Simulation summary

| Crystal | Symmetry | System | Theory | Remark | Result | lab value |
|---|---|---|---|---|---|---|
| gamma-InSe | R3m | - | BEEF-vdW | - | lattice parameter a 4.128 angstrom; unit cell dimension c 26.924 angstrom | a = 4.005, c = 24.96 Å (rhombohedral, X-ray diffraction) |
| rock-salt SrTe | Fm-3m | on the r2SCAN+rVV10 structure | r²SCAN+rVV10's gap plus its shift to 300 K, by r²SCAN's harmonic phonons, and in part a learned potential's expansion of a structure that it relaxed and DFT didn't | - | computed energy band gap 1.99 eV | smallest direct gap = 3.6 eV (optical spectroscopy) |
| WTe2 (tungsten telluride) | Pmn21, No. 31 | - | PBEsol | - | spin moment of tungsten 0.00 μB | - |
| Ir3La | R-3m, No. 166 | - | HSE06+D3 | - | volume 17.6 A^3/atom | - |
| rock-salt lithium chloride | Fm-3m, No. 225 | - | optB86b-vdW | - | B0 35 GPa | bulk modulus = 35.4 GPa (4.2 K) |
| NH6AsO4 | I-42d | - | LDA | - | lattice parameter a 7.453 angstrom; unit cell dimension c 7.698 angstrom | a = 7.7, c = 7.716 Å (KDP type, 298 K) |
| wulfenite (lead(II) molybdate) | I41/a, No. 88 | on the r2SCAN structure | AFQMC, under hydrostatic pressure | in a supercell of 12 atoms, carried to the infinite crystal by the RPA | B0 69 GPa | bulk modulus = 64 GPa (scheelite type, high-pressure unit-cell compression) |
| orthorhombic GeS | Pnma | - | r²SCAN | - | computed minimum vertical gap between the valence and conduction bands 1.38 eV | smallest direct gap = 1.6 eV (single crystal, room-temperature absorption) |
| chalcopyrite zinc tin diphosphide | I-42d, No. 122 | - | r²SCANh | the highest of several in any direction | ωLO(q → 0) 368 1/cm | - |
| Ti2CS | P63/mmc | - | rVV10 | - | isotropic shear modulus 127 GPa; E (polycrystalline average) 306 GPa; ν (polycrystalline) 0.206; elastic stiffness coefficient c11 320 GPa; elastic stiffness coefficient c12 94.1 GPa; elastic stiffness coefficient c13 98.4 GPa | shear modulus = 125 GPa (hexagonal 211 MAX phase, ceramic, 300 K, ultrasonic echo-pulse), Young's modulus = 292 GPa (hexagonal MAX phase, polycrystal, 298 K, sound velocities), Poisson's ratio = 0.16 (211 MAX phase) |
| spinel zinc gallium oxide | - | - | HSEsol | - | B0 210 GPa | bulk modulus = 233 GPa (spinel) |
| Li2B4O7 | I41cd | - | HSE06+D3 | of the electrons alone, at long wavelengths | RI 1.58; Δn 0.0559 | refractive index = 1.605 (diomignite, at 589 nm, in the basal plane), size of the birefringence = 0.055 (at 1014 nm) |
| scheelite-type lead(II) tungstate | I41/a, No. 88 | - | HSEsol | - | isotropic shear modulus 26.9 GPa; E (polycrystalline average) 72.5 GPa; ν (polycrystalline) 0.345; elastic stiffness coefficient c11 119 GPa; elastic stiffness coefficient c12 74.9 GPa; elastic stiffness coefficient c13 55.3 GPa | - |
| β-digallium triselenide | Cc, No. 9 | - | MS2 | - | volume 25.1 A^3/atom | volume = 24.56 Å³/atom (diffraction) |
| SnTiRh2 | I4/mmm, No. 139 | - | vdW-DF2 | - | lattice parameter a 4.256 angstrom; unit cell dimension c 7.546 angstrom | - |
| α-BeH2 | Ibam | - | r²SCAN | - | elastic stiffness coefficient c33 94.7 GPa; elastic stiffness coefficient c44 33.5 GPa; elastic stiffness coefficient c66 25.0 GPa | - |
| AlB2-type niobium diboride | - | - | optB86b-vdW | - | lattice parameter a 3.105 angstrom; unit cell dimension c 3.323 angstrom | a = 3.107, c = 3.282 Å (C32) |
| EuSe2 | I4/mcm | - | vdW-DF-cx | in its own antiferromagnetic order | magnetization M 0.00 μ_B/atom | saturation moment per atom = 2.333 μB (tetragonal, single crystal, in a saturating field, 2 K, isothermal magnetisation) |
| Cu2Y | Imma, No. 74 | - | BEEF-vdW | - | isotropic shear modulus 22.1 GPa; E (polycrystalline average) 60.5 GPa; ν (polycrystalline) 0.368; elastic stiffness coefficient c11 122 GPa; elastic stiffness coefficient c12 52.4 GPa; elastic stiffness coefficient c13 80.0 GPa | - |
| rock-salt chromium mononitride | Fm-3m, No. 225 | - | HSE06+D3 | without LO-TO splitting | highest phonon wavenumber at q = 0 (without LO–TO splitting) 444 1/cm | CrN (Fm-3m): highest zone-centre phonon = 403 cm⁻¹ (film, 300 K, far-infrared ellipsometry) |
| KVO3 (potassium vanadium trioxide) | Pbcm, No. 57 | - | HSE06 | - | ΔEf -2.41 eV/atom | formation enthalpy = -1170 kJ/mol (orthorhombic) |
| spinel cobalt(II) chromite | Fd-3m, No. 227 | - | r²SCAN, with HSE06's ε∞ | - | total (electronic + ionic) dielectric constant 10.4 | - |
| SrGa2S4 | Fddd | - | revPBE+D3 | - | total (electronic + ionic) dielectric constant 9.2 | static permittivity = 14 (orthorhombic) |
| TbScO3 | Pnma | - | revPBE | - | ΔEf -3.35 eV/atom | - |